First-principles data

When InAs (F-43m) is measured, the volume is 27.79 Å³/atom (diffraction). Calculations on zinc-blende InAs with AM05 yield a volume of 28.4 Å³ per atom.
Measurements on MgS (Fm-3m) find a volume of 17.61 Å³/atom (diffraction). With MS2, we obtain for B1 MgS a volume of 17.4 Å³ per atom.
Calculations on Gd2O3 (space group Ia-3) with optB88-vdW yield a spin moment of Gd of 6.80 μB.
In experiments on BiSbO4 (C2/c), the static permittivity is 19.3 (powder, microwave dielectric measurement). Calculations on kyawthuite (BiSbO$_4$) with HSE06+D3 yield a static dielectric constant of 19.7.
Calculations on cementite (Fe3C) (space group Pnma) with PBE0 yield a spin moment of Fe of 2.86 μB.
When LiLuF4 (I41/a) is measured, the band gap is 11.0 eV (scheelite). With BEEF-vdW, we obtain for tetragonal LiLuF$_4$ a theoretical least direct gap of 7.81 eV.
Measurements on UB4 (P4/mbm) find a = 7.075, c = 3.979 Å (diffraction). With AM05, we obtain for uranium boride (UB$_4$) (space group P4/mbm, No. 127) a lattice constant a of 6.966 Å and a lattice constant c of 3.904 Å.
Calculations on lithium copper vanadium oxide (LiCuVO$_4$) (space group Imma, No. 74) with HSEsol yield an electronic permittivity of 4.26.
With r2SCANh, we obtain for MnBr2 (space group P-3m1) (remark: in its own antiferromagnetic order) a net magnetic moment of 0.00 μB per atom.
Experimentally, OsO4 (C2/c) has a formation enthalpy of -394.1 kJ/mol. Calculations on osmium oxide (OsO$_4$) (space group C2/c, No. 15) with r2SCAN+rVV10, corrected for spin-orbit coupling yield a formation energy of -1.02 eV per atom.
In experiments on NaH (Fm-3m), a = 4.89 Å (rock salt). Calculations on rock-salt NaH with RPBE yield a lattice constant a of 4.927 Å.
In the lab, CsI (Pm-3m) shows a C44 of 6.29 GPa (CsCl type, single crystal, 298 K). With r2SCAN+rVV10, we obtain for CsCl-type CsI (space group Pm-3m, No. 221) an elastic constant C33 of 26.9 GPa, an elastic constant C44 of 9.0 GPa and an elastic constant C66 of 9.0 GPa.
With PBE0, we obtain for barium nickel fluoride (BaNiF$_4$) (space group Cmc2$_1$, No. 36) a theoretical band gap of 7.04 eV.
With vdW-DF3-opt2, we obtain for Na3Li(SO4)2·6H2O (space group R3c) a formation energy of -1.45 eV per atom.
With PET-MAD, harmonic, on a structure that the potential relaxed and DFT didn't, we obtain for trigonal Li$_2$ZrF$_6$ (remark: without LO-TO splitting) a highest zone-center phonon frequency of 573 cm⁻¹.
When Cr2N (P-31m) is measured, the volume is 9.97 Å³/atom (diffraction). With LDA, we obtain for chromium nitride (Cr$_2$N) (space group P-31m, No. 162) a volume of 9.1 Å³ per atom.
When TiOCl (Pmmn) is measured, the band gap is 2.0 eV (orthorhombic FeOCl type, optical spectroscopy). With r²SCAN, we obtain for TiOCl (space group Pmmn) a theoretical least direct gap of 0.36 eV.
Measurements on Os (P63/mmc) find a shear modulus of 275.2 GPa (single crystal, Hill average of measured single-crystal constants), a Young's modulus of 675.2 GPa (single crystal, Hill average of measured single-crystal constants), a Poisson's ratio of 0.25 (hexagonal, 293 K), a C11 of 749.5 GPa (single crystal, 300 K), a C12 of 229.9 GPa (single crystal, 300 K) and a C13 of 217.8 GPa (single crystal, 300 K). Calculations on hexagonal close-packed Os with GGA-PBEsol yield an isotropic shear modulus of 283 GPa, an isotropic Young's modulus of 697 GPa, an isotropic Poisson's ratio of 0.233, an elastic constant C11 of 796 GPa, an elastic constant C12 of 244 GPa and an elastic constant C13 of 237 GPa.
As measured, MnSn2 (I4/mcm) has a volume of 19.94 Å³/atom (157 K, diffraction). Calculations on MnSn2 (space group I4/mcm) with HSEsol yield a volume of 21.5 Å³ per atom.
Calculations on LaCuOS (space group P4/nmm, No. 129) with revPBE+D3 yield a formation energy of -2.07 eV per atom.
Measurements on Sr(NO3)2 (Pa-3) find a C44 of 14.6 GPa (single crystal, 293 K, ultrasonic). Calculations on Sr(NO$_3$)$_2$ (space group Pa-3, No. 205) with r2SCANh yield an elastic constant C33 of 48.1 GPa, an elastic constant C44 of 19.2 GPa and an elastic constant C66 of 19.2 GPa.
In the lab, RbPb2Br5 (I4/mcm) shows an optical gap of 3.51 eV (tetragonal layered, powder, optical absorption spectroscopy). With r2SCAN0, we obtain for RbPb2Br5 (space group I4/mcm) (on the r2SCAN+rVV10 structure) a theoretical band gap of 4.78 eV.
With GGA-PBE, we obtain for L21 Ni$_2$TiIn a volume of 14.4 Å³ per atom.
Calculations on cesium erbium zinc telluride (CsErZnTe$_3$) (space group Cmcm, No. 63) with SCAN yield a formation energy of -1.21 eV per atom.
Measurements on K2Si4O9 (P63/m) find a = 6.612, c = 9.51 Å (high-pressure phase K2SiSi3O9). Calculations on wadeite-type K$_2$Si$_4$O$_9$ with GGA-PBEsol yield a lattice constant a of 6.614 Å and a lattice constant c of 9.567 Å.
With r2SCAN+D3, Reuss's bound, as under hydrostatic pressure, we obtain for cerium nickel carbide (CeNiC$_2$) (space group Amm2, No. 38) a bulk modulus of 140 GPa.
Calculations on rock-salt LiH (single point on the r2SCAN geometry) with HSE06 with spin-orbit coupling yield a theoretical least direct gap of 3.97 eV.
As measured, Cd12Ge17B8O58 (phase not stated) has a band gap of 4.27 eV (powder). With GGA-PBEsol, we obtain for Cd$_{12}$Ge$_{17}$B$_8$O$_{58}$ (space group P-4, No. 81) a theoretical band gap of 2.03 eV.
With r2SCAN0, we obtain for calcite-type MgCO$_3$ a theoretical least direct gap of 9.05 eV.
With revPBE+D3, we obtain for scheelite-type CaMoO$_4$ (space group I4$_1$/a, No. 88) an electronic permittivity of 3.91.
As measured, KH (Fm-3m) has a = 5.7 Å (B1). Calculations on NaCl-type KH with optB88-vdW yield a lattice constant a of 5.600 Å.
With r2SCAN+D3, we obtain for strontium indium arsenide (SrIn$_2$As$_2$) (space group P6$_3$/mmc, No. 194) a formation energy of -0.81 eV per atom.